Calculated properties

1. Cs1 H1 Mo1 N2 O9 in P21/c: r2SCAN energy of formation -1.1 eV/atom
2. ZnSiSe in P3m1, at 1 GPa: HSE06 density of states within about 0.2 eV of the Fermi level 0.249 states/eV per atom, mean Fermi velocity 10.06 10⁵ m/s
3. Ba1 Cu1 La1 S2 Se1 in Cmcm, ε_biax = +3% in the (100) plane: r2SCANh theoretical smallest direct gap 2.078 eV
4. Ca2 O4 Pt1 in Cmmm: PBEsol energy of formation -2.1 eV/atom
5. rhombohedral double perovskite Ba2BiTaO6, pressure: 12 GPa: GW (G₀W₀@PBE) theoretical smallest direct gap 3.182 eV; vs experimental value: Ba2BiTaO6 (R-3): band gap = 3.2 eV (film, 40 nm, optical absorption)
6. As2 Sc3 Se1 in P63/mmc: PET-OMat-S (machine-learned potential) volume 21 Å³/atom
7. Cu1 Pd1 V3 in I4mm, ε_biax = -1.5% in the (001) plane: PBEsol volume 13 Å³/atom
8. Zn2InSn2 in I4/mmm: HSE06 (remark: without LO-TO splitting) top optical phonon 169 cm-1
9. Cr3 Se8 Sn2 in C2/m: MACE-MPA-0 (machine-learned potential) lowest optical phonon at the zone centre (negative if imaginary) 48.31 cm⁻¹
10. Co2 Ni1 Sc4 Zn1 in R-3m: r2SCAN energy of formation -0.3 eV/atom
11. O6 U1 Zr2 in C2/m: MACE-MPA-0 (machine-learned potential) lowest optical phonon at the zone centre (negative if imaginary) 76.83 cm⁻¹
12. Cs2SnCl2At2 in I4/mmm: SCAN energy of formation -1.6 eV/atom
13. Ca5 Ir3 S12 in P-62m, uniaxially strained by +1.6% along [1-100]: r2SCAN+D3(BJ)-ATM theoretical band gap 0.0 eV
14. Ca4SbS2Cl in I4/mmm, on the lattice of Ca4AsS2Cl: PBEsol shear modulus (Hill average) 35.21 GPa, Young's modulus (Hill average) 88.57 GPa, elastic constant C11 153.3 GPa, elastic constant C12 20.93 GPa, elastic constant C13 20.29 GPa
15. Au3 Bi1 Te4 in C2/m: MS-B86bl (remark: doubtful: it includes the strain energy of another functional's geometry) energy of formation -0.1 eV/atom
16. Co1 Pd6 Pt1 Si8 in Pm: PBEsol density of states within about 0.4 eV of the Fermi level 0.267 states/eV per atom
17. GeTeS4 in P2/m: r2SCAN+rVV10 (remark: doubtful: it includes the strain energy of another functional's geometry) energy of formation -0.1 eV/atom
18. Mg3BeN2O in P4/mmm: r2SCAN shear modulus (Hill average) 78.13 GPa, Young's modulus (Hill average) 196.9 GPa, elastic constant C11 302.4 GPa, elastic constant C12 21.77 GPa, elastic constant C13 62.09 GPa
19. C2H5NO2 in P1, pressure: 4 GPa: r2SCAN+rVV10 enthalpy relative to the P31 structure 0.860 meV/atom
20. MoTiSn2Se8 in C2/m: OFR2 (remark: doubtful: it includes the strain energy of another functional's geometry) energy of formation -0.6 eV/atom
21. Al4 As3 Sb1 in I212121: PBEsol energy of formation -0.3 eV/atom
22. zinc gallium selenide in Fd-3m: CHGNet 0.3.0 (machine-learned potential) volume 22 Å³/atom
23. Ca2MgAsN in P4/mmm: HSE06 (remark: without LO-TO splitting) top optical phonon 542 cm-1
24. C5 Cr1 Mo2 Si2 in P3m1: r2SCAN density of states within about 0.2 eV of the Fermi level 0.320 states/eV per atom